DFT results

We ran MACE-MPA-0 (machine-learned potential) on alpha-cristobalite silicon(IV) oxide in P41212 and found that its formation energy per atom is -2.98 eV per atom. In the lab, it shows a formation enthalpy of -908.3 kJ/mol, or -3.138 eV/atom (298 K).
When Ge2BiSb3Te5Se3 in Cm is calculated with PET-OMat-S (machine-learned potential), the formation energy per atom is -0.10 eV per atom.
We ran SevenNet-0 (machine-learned potential) on SnHfO3 in R-3 (remark: doubtful: it includes the strain energy of another functional's geometry) and found that its formation energy per atom is -2.61 eV per atom.
When ZrTiC2 in R-3m is calculated with DFT-LDA (remark: doubtful: it includes the strain energy of another functional's geometry), the formation energy per atom is -0.93 eV per atom.
We ran MACE-MPA-0 (machine-learned potential) on Sc3InGa2N6 in C2/m and found that its formation energy per atom is -0.88 eV per atom.
We ran DFT (PBE) on HfZrSiGeO8 in I-4 and found that its formation energy per atom is -2.83 eV per atom.
We ran MACE-MPA-0 (machine-learned potential) on In5GaAs6 in Cm and found that its formation energy per atom is -0.26 eV per atom.
We ran DFT (PBEsol) on Hf3Fe3Pb2Ge in P-6 and found that its formation energy per atom is -0.12 eV per atom.